crystal & symmetry & system & functional & computed VBM–CBM gap [eV] & experiment \\
\hline
Sr$_2$Ba$_5$ & - & (11-20)-cut slab, approx. thickness: 10 Å, orientation: {110} (parent cubic basis), substitution: La for outermost Ba & DFT (r2SCAN) & 0.00 & - \\
Sc4HfPd5 & P4/mmm & - & DFT-PBEsol & 0.00 & - \\
rhombohedral ordered InTe$_{0.5}$S$_{0.5}$ & #160 & two-dimensional crystal, 3-layer slab & TASK & 1.04 & - \\
cubic BaSi$_2$(001) & #212 & slab thickness = 8.3 Å & hybrid DFT (HSE06) & 0.00 & bulk BaSi2 (orthorhombic): band gap = 1.3 eV (polycrystal, resistivity vs temperature) \\
monoclinic Ge$_2$Si$_7$C$_3$ & #8 & - & MS2 & 0.00 & - \\
tetragonal Pd$_2$Nb$_5$(100) & #139 & slab thickness = 4.9 Å & hybrid DFT (HSE06) & 0.00 & - \\
scheelite-type LuPO$_4$(001) & - & slab thickness = 11.0 Å & hybrid DFT (HSE06) & 6.70 & bulk LuPO4 (I41/amd): optical gap = 8.6 eV (host exciton creation energy) \\
tetragonal MoNb(100) & #129 & slab thickness = 9.0 Å & HSEsol & 0.00 & - \\
CaCu6Ge2 & P4/mmm & - & hybrid DFT (HSE06) & 0.00 & - \\
rhombohedral KO3I & R3m & (11-20) surface, 6.2 Å film & PBEsol+D3(BJ) & 3.35 & bulk KO3I (P1): optical gap = 4.02 eV (single crystal, 298 K, optical absorption edge) \\
orthorhombic BaGeO$_3$ & - & - & r²SCANh & 5.19 & - \\
monoclinic PtIr$_2$Co$_3$Ti$_2$ & #12 & - & hybrid DFT (HSE06) & 0.00 & - \\
orthorhombic AuKSe & #63 & - & r²SCAN+D3(BJ) & 2.19 & - \\
cubic RhMoTaTi(110) & #216 & slab thickness = 8.8 Å & r²SCAN+SOC & 0.00 & - \\
monoclinic AlAgS$_2$O$_8$ & #12 & - & CAM-B3LYP & 8.75 & - \\
tetragonal CaRbF$_3$ & #127 & - & hybrid DFT (HSE06) & 8.64 & CaRbF3 (Pm-3m): band gap = 10.9 eV \\